First-principles data

formula & symmetry & case & theory & result & experiment \\
\hline
orthorhombic diantimony tritelluride & Pnma, orthorhombic & freestanding sheet, thickness of 2 layers & PBE+D3(BJ) & average nearest-neighbor distance ⟨d$_{NN}$⟩ 2.902 Å; separation of the outermost nuclei along the surface normal 12.66 Å; average interlayer distance d 6.706 Å & - \\
rhombohedral MgZnO$_{2}$ & R3m, rhombohedral & - & PBE+D3(BJ) & theoretical lowest direct bandgap 1.855 eV & MgZnO2 (alloy, P63mc): band gap 4.5 eV (film) \\